Computed values

Within GFN1-xTB (tight binding), W4S7Se [P3m1] is found to have a V/N of 17.3 Å³ per atom. Within rigid-ion Morse (force field), ordered Sn₀.₅Ge₀.₅O₂ [Cmmm] (+3% [001] uniaxial strain) is found to have a wavenumber of the lowest-lying optical phonon at the Brillouin zone centre (negative if imaginary) of 115.2 cm⁻¹. Pb2HfTiO6 [P4mm] was studied in DFT-r2SCAN (remark: doubtful), where its average electron effective mass equals 1.08 m_e. Within DFT-PBE, Li2HfWO6 [C2] is found to have a V/N of 12.6 Å³ per atom. Within DFT-PBEsol, ordered Cd₀.₅Zn₀.₅S [P3m1] (using the CdZnSe₂ cell parameters) is found to have an average electron effective mass of 0.11 m_e. Within DFT-PBE, ordered Ta₀.₅Nb₀.₅N [P-6m2] (biaxial ε_∥ = -1%, (0001) plane) is found to have an average DOS within approximately ±0.2 eV of the Fermi level of 0.187 states/eV per atom, an average band velocity magnitude at E_F of 4.118 10⁵ m/s, a strain energy of 5.365 meV atom⁻¹ and a mean in-plane stress (negative in compression) of -7.759 GPa. WMoS2Se2 [P-3m1] (-0.5% uniaxial strain along [1-100]) was studied in DFT (LDA), where its calculated band gap equals 0.37 eV. Measurements on WMoS2Se2 (alloy, P63/mmc) find an optical gap of 1.74 eV (nanostructure, UV-Vis absorbance). ordered Al₀.₅Ga₀.₅P₀.₅As₀.₅ [Pm] was studied in DFT-PBEsol (remark: doubtful), where its average electron effective mass equals 0.17 m_e.